Computed values

We ran DFT-PBE on AgAu2 [P-3m1, No. 164] and found that its density of states N(E) averaged over approximately EF ± 0.2 eV is 0.270 states/eV per atom and its avg. Fermi velocity vF is 12.89 10⁵ m/s.
When Ba2Br3Fe4P3 [Amm2, No. 38] is calculated with DFT-r2SCAN, the magnetic moment is 1.02 μB/atom.
We ran DFT-PBE on Al2La3O9Ti [P-3m1, No. 164] and found that its density is 6.360 g cm⁻³, its mean nearest-neighbor separation is 2.070 Å, its lattice constant a is 5.462 Å, its c-axis lattice parameter is 6.695 Å, its mean separation ⟨d⟩ between aluminum and its 6 closest neighbors is 1.903 Å and its mean separation ⟨d⟩ between titanium and its 6 closest neighbors is 1.990 Å.
When InBP2 [R3m] is calculated with DFT-r2SCAN, the volume per atom is 18.3 A^3/atom.
We ran DFT-PBE on a neutral rhenium vacancy in MoO9Re2 [Cmmm, No. 65] (24 atoms per supercell, pure elements as reference) (remark: doubtful: it includes the strain energy of another functional's geometry) and found that its formation energy E_f is 12.00 eV.
When RuTa [R-3m, No. 166] is calculated with DFT-r2SCAN, the density of states N(E) averaged over approximately EF ± 0.4 eV is 0.937 states/eV per atom.
We ran PW91 on the (1 0 1) ordered W0.5Mo0.5Si2 surface [P4/mmm, No. 123] (5.9 Å slab) and found that its density of states N(E) averaged over approximately EF ± 0.2 eV is 0.639 states/eV per atom.
When silver at the zinc position (site 5 of 5) in MgO6Zn5 [Cm, No. 8] (sublattice concentration 1/15) is calculated with r²SCAN+D3(BJ) (remark: doubtful: it includes the strain energy of another functional's geometry), the substitution energy E_sub is 4.28 eV.
We ran DFT-r2SCAN on platinum at the titanium position in a sheet of BrOTi (doped with 12.5% platinum) and found that its geometric thickness (center to center of the outermost atoms) is 5.725 Å, its average distance from the dopant site to its 4 nearest neighbors is 2.717 Å and its per-atom area change ΔA/A0 is -0.464 %.
We ran DFT-r2SCAN on potassium at the rubidium position in cubic perovskite CdF3Rb (sublattice concentration 1/8) (remark: doubtful) and found that its substitution energy E_sub is 0.17 eV.
When the (1 0 0) HfO2 surface [P42/nmc, No. 137] (14.1 Å slab) is calculated with DFT (LDA), the surface energy is 1.50 J/m2.
When a 2D form of orthorhombic GeS (2-layer) is calculated with DFT (LDA), the electron affinity (EA) is 3.62 eV. In experiments on GeS (Pnma), the electron affinity is 4.11 eV (photoemission ionisation energy minus band gap).
When a 2D form of SeTeW [P63mc, No. 186] (2-layer) is calculated with HSE06@PBE, the computed minimum direct band gap is 1.451 eV.
We ran DFT-PBE on the (1 0 0) GeSiTi surface [C2/c, No. 15] (8.5 Å slab) (remark: doubtful: it includes the strain energy of another functional's geometry) and found that its surface energy is 1.54 J/m2.
We ran DFT-PBEsol on P substituting for Si (site 6 of 9) in GeSi3 [P3m1] (11.1% P) and found that its lattice constant a is 3.886 Å, its c-axis lattice parameter is 18.71 Å, its average distance from the dopant site to its 4 nearest neighbors is 2.312 Å and its per-atom volume change ΔV/V0 is -1.134 %.
We ran DFT-PBEsol on As2HfMo [Imm2, No. 44] and found that its volume per atom is 17.3 A^3/atom.
We ran r²SCAN+D3(BJ)-ATM on a neutral gallium vacancy in Al2Ga2O8Sn [C2/m, No. 12] (39 atoms/cell) and found that its total spin magnetic moment of the cell is 3 μ_B and its largest atomic spin magnetic moment is 0.809 μ_B.
When the (001) surface of RuCoSi2 [P21] (13.7 Å film) is calculated with DFT (LDA), the work function φ is 4.69 eV.
When the (010) surface of PdNiGeSi [Pmc21] (11.9 Å film) is calculated with PET-OMat-S (machine-learned potential), the surface energy is 1.35 J/m2.
We ran HSE06@PBE on the (10-10) wurtzite AsGa surface [P63mc, No. 186] (13.7 Å slab) and found that its computed minimum direct band gap is 1.617 eV. When bulk AsGa (F-43m) is measured, the band gap is 1.4 eV (300 K).
When germanium at the gallium position in AsGa4N3 [P-43m, No. 215] (sublattice concentration 1/16) is calculated with PET-OMat-S (machine-learned potential), the substitution energy E_sub is 0.76 eV.
When the (1 1 0) FeNiPt2 surface [Pmmm, No. 47] (6.5 Å slab) is calculated with DFT-PBEsol, the density of states N(E) averaged over approximately EF ± 0.2 eV is 1.083 states/eV per atom, the degree of spin polarisation around EF is -53.57 % and the largest atomic spin magnetic moment is 3.090 μ_B.
We ran PET-OMAD-S+D3(BJ) (machine-learned potential) on GaSe [P-6m2, No. 187] and found that its volume per atom is 22.9 A^3/atom. Experiment gives GaSe (P-6m2) a volume of 24.14 Å³/atom (diffraction).
We ran DFT-PBEsol on bismuth at the rhodium position in O4PtRh [Cmmm, No. 65] (sublattice concentration 1/4) and found that its lattice constant a is 6.426 Å, its unit-cell parameter b is 6.493 Å, its c-axis lattice parameter is 3.186 Å, its average distance from the dopant site to its 6 nearest neighbors is 2.127 Å and its per-atom volume change ΔV/V0 is 5.135 %.
We ran PET-OMat-S (machine-learned potential) on AsB2Bi [P-4m2, No. 115] and found that its volume per atom is 17.3 A^3/atom.
We ran DFT-PBEsol on Al4Ga3Tl [R-3m, No. 166] (remark: doubtful: the cell and its end members may not have kept one structure) and found that its energy relative to the composition-weighted average of GaAl and TlAl in their R-3m forms is 52.20 meV/atom.
When the (11-20) surface of CaZn2AsSb [P3m1] (6.4 Å film) is calculated with MACE-MPA-0 (machine-learned potential), the surface energy is 0.54 J/m2.
When ordered Sc0.6In0.4N [C2/m, No. 12] is calculated with DFT-PBE (remark: doubtful: it includes the strain energy of another functional's geometry), the formation enthalpy is -0.97 eV per atom.
We ran DFT-PBEsol on the (110) surface of TiMnGa2 [Pmmm] (8.8 Å film) and found that its work function φ is 4.46 eV.
When the (100) surface of TiVO4 [Pmn21] (5.6 Å film) is calculated with PBE+U (remark: doubtful: the result may owe much to the strain of another method's geometry), the IP is 4.98 eV.
When MoS3TeZr [P3m1, No. 156] is calculated with PBE+D3(BJ) (remark: doubtful: the average over energy may be far from the value at the Fermi level itself, and can even change the other way), the density of states N(E) averaged over approximately EF ± 0.4 eV is 0.461 states/eV per atom.
We ran r²SCAN+D3(BJ) on a neutral tellurium vacancy (next to 1 Hf and 5 Te) in HfTe5 [Cmcm, No. 63] (36 atoms/cell) and found that its average nearest-neighbor outward relaxation at the defect site is -0.100 Å and its largest displacement of a host atom is 0.247 Å.